DFT results

At the GW (G0W0 from r2SCAN) level, Cd4ZnHgSe6 (No. 1) shows a calculated bandgap energy of 1.2 eV. At the HSE03 level, SnSi5 (No. 44) (keeping the GeSi5 lattice) shows a calculated bandgap energy of 0.5 eV. At the Hartree-Fock level, In2Ga2PAs3 (No. 160) (+1% (10-10) biaxial strain) shows a calculated bandgap energy of 5.8 eV. According to DD-r2SCANH, ZrSi5C6 (No. 146) (keeping the TiSi5C6 lattice) has a calculated bandgap energy of 2.0 eV. At the HSE06+D3 level, Zr3SeS5 (No. 146) (+1% (0001) biaxial strain, out-of-plane dimension fixed) shows a calculated bandgap energy of 1.8 eV. According to HSE06 hybrid DFT, SrCuAsF (P4/nmm) (+3.38% shear strain between [100] and [001]) has a calculated bandgap energy of 0.0 eV. At the HSE06 hybrid DFT level, BeCd2ZnS4 (No. 160) shows a calculated bandgap energy of 2.6 eV. At the HISS level, HfAu5 (No. 189) shows a calculated bandgap energy of 0.0 eV. According to HISS, ScInN2 (Pmm2) has a calculated bandgap energy of 3.1 eV. According to DFT-LDA, RuCu3 (No. 65) has a calculated bandgap energy of 0.0 eV. Experiment gives MgTe (F-43m) a band gap of 3.67 eV (2 K). According to optB88-vdW, MgTe (F-43m) has a calculated bandgap energy of 2.5 eV. At the HISS level, WPt (No. 51) shows a calculated bandgap energy of 0.0 eV. At the CAM-B3LYP level, SrCaPd2O6 (No. 38) shows a calculated bandgap energy of 5.4 eV. According to r2SCAN+SOC, SrHgSn (No. 186) (-2% strain applied along the [0001] axis) has a calculated bandgap energy of 0.0 eV. According to r2SCAN-L, AgPO3 (C2/m) has a calculated bandgap energy of 0.9 eV. According to DFT-LDA, Be3Mn3Se4Te2 (No. 156) (remark: not the ground state) has a calculated bandgap energy of 0.0 eV.